When Hf_Zr in Zr2CN (space group R-3m, No. 166) (with 12.5% hafnium) is calculated with PBE+SOC, the density of states within about 0.4 eV of the Fermi level is 0.256 states/eV per atom. We ran LAK on V_P^0 in In2NP (space group R3m, No. 160) (28-atom supercell) and found that its density of states within about 0.4 eV of the Fermi level is 0.085 states/eV per atom. We ran PBE on O_i^0 in L11 PtCu (32-atom supercell) and found that its density of states within about 0.4 eV of the Fermi level is 0.591 states/eV per atom. When B1 CdTe is calculated with PBE (remark: doubtful), the density of states within about 0.4 eV of the Fermi level is 0.378 states/eV per atom. We ran PBE on AlAg (space group P4/mmm, No. 123) and found that its density of states within about 0.4 eV of the Fermi level is 0.358 states/eV per atom, its Drude plasma energy (mean over directions) is 8.528 eV, its Drude plasma energy (in the basal plane) is 8.530 eV, its Drude plasma energy (along c) is 8.525 eV, its resistivity times mean free path, ρλ (mean over directions) is 8.005 10⁻¹⁶ Ω m² and its resistivity times mean free path, ρλ (in the basal plane) is 7.872 10⁻¹⁶ Ω m². When Ge substituting for Sb (next to 4 In) in In4AlN2Sb3 (space group Cm) (1 in 9) is calculated with r2SCAN, the density of states within about 0.4 eV of the Fermi level is 0.224 states/eV per atom. We ran r2SCAN on a neutral Zr vacancy (next to 3 C and 3 N) in HfZr2CN2 (space group P3m1) (24-atom cell) and found that its density of states within about 0.4 eV of the Fermi level is 0.167 states/eV per atom. When Co_Ag in Ag (space group Fm-3m, No. 225) (substitution level 1/27) is calculated with vdW-DF-cx (remark: doubtful), the density of states within about 0.4 eV of the Fermi level is 0.405 states/eV per atom. We ran optB88-vdW on Ta_Zr in ZrVN2 (space group P-3m1, No. 164) (at a (0001) biaxial strain of -4.5% (ordered structure's axes), site fraction 1/9) and found that its density of states within about 0.4 eV of the Fermi level is 0.536 states/eV per atom. We ran PBEsol on Ga_Zn in hcp Zn (substitution level 1/36) and found that its density of states within about 0.4 eV of the Fermi level is 0.194 states/eV per atom. We ran r2SCAN on Rh_Y^0 in CsCl-type YRh (32-atom supercell) and found that its density of states within about 0.4 eV of the Fermi level is 0.492 states/eV per atom. When a two-dimensional crystal of HfTiS2Se2 is calculated with LDA, the density of states within about 0.4 eV of the Fermi level is 0.168 states/eV per atom. When Mn_Co (4-fold site) in FeCo2O4 (space group Imma, No. 74) (with 12.5% manganese) is calculated with r2SCAN, the density of states within about 0.4 eV of the Fermi level is 0.203 states/eV per atom, the spin polarisation near the Fermi level is -24.27 %, the net spin moment of the cell is 34 μB and the largest spin moment on one atom is 4.390 μB. When Pt2CuAl2 (space group P3m1, No. 156) is calculated with PBE, the density of states within about 0.4 eV of the Fermi level is 0.419 states/eV per atom. When MnTe2 (space group Fd-3m) is calculated with PBE, the density of states within about 0.4 eV of the Fermi level is 0.518 states/eV per atom, the spin polarisation near the Fermi level is 8.62 % and the largest spin moment on one atom is 3.154 μB. Measurements on MnTe2 (Pa-3) find an ordered moment of 4.28 μB (for Mn, at 4 K). We ran PBE on Ga_Si (next to 5 Si and 5 W) in W3GeSi5 (space group Imm2, No. 44) (substitution level 1/15) and found that its density of states within about 0.4 eV of the Fermi level is 0.192 states/eV per atom. When Zn_Cu in lautite (CuAsS) (space group Pnma, No. 62) (with 25% zinc) is calculated with PBEsol, the density of states within about 0.4 eV of the Fermi level is 0.132 states/eV per atom. We ran r2SCAN on Mn2Fe4CoNi (space group P4mm) and found that its density of states within about 0.4 eV of the Fermi level is 0.615 states/eV per atom, its spin polarisation near the Fermi level is -52.42 %, its largest spin moment on one atom is 3.433 μB and its energy of mixing from MnFe2Co and MnFe2Ni in the P4mm structure is -7.632 meV/atom. We ran BLYP on Mg_Cd in Ag5CdSn2 (space group Pmm2, No. 25) (substitution level 1/4) and found that its density of states within about 0.4 eV of the Fermi level is 0.261 states/eV per atom. When Ti4S2Se3Te3 (space group P3m1, No. 156) is calculated with r2SCAN, the density of states within about 0.4 eV of the Fermi level is 0.488 states/eV per atom. When Nb3CN2 (space group C2/m, No. 12) is calculated with LDA, the density of states within about 0.4 eV of the Fermi level is 0.405 states/eV per atom. We ran PBEsol on Ru2CoNiSi8 (space group C2/m, No. 12) and found that its density of states within about 0.4 eV of the Fermi level is 0.222 states/eV per atom. We ran PBEsol on MgScGe2 (space group Amm2, No. 38) and found that its density of states within about 0.4 eV of the Fermi level is 0.459 states/eV per atom. We ran PBE on Fe2Co2PdPtMn2 (space group R3m) and found that its density of states within about 0.4 eV of the Fermi level is 0.932 states/eV per atom, its spin polarisation near the Fermi level is -29.72 % and its largest spin moment on one atom is 3.406 μB.